Q: What does HSE06 give for triclinic KRbH2S2O6 (P1)?
A: The unit-cell edge length a is 5.011 Å, the cell parameter along the b axis is 5.858 Å, the lattice parameter c is 6.707 Å, the ρ_calc is 2.643 g/cm3, the average nearest-neighbor distance is 1.546 Å and the shortest S nearest-neighbour distance is 1.479 Å.

Q: What does r²SCAN give for orthorhombic AlZr3N (Cmcm) (+3% uniaxial strain parallel to [010])?
A: The unit-cell edge length a is 3.348 Å, the cell parameter along the b axis is 11.89 Å, the lattice parameter c is 8.915 Å, the ρ_calc is 5.887 g/cm3, the average nearest-neighbor distance is 2.401 Å and the shortest N nearest-neighbour distance is 2.272 Å.
Experimentally, AlZr3N (Cmcm) has a = 3.369, b = 11.498, c = 8.982 Å (single crystal, single-crystal X-ray diffraction, on the paper's own axes).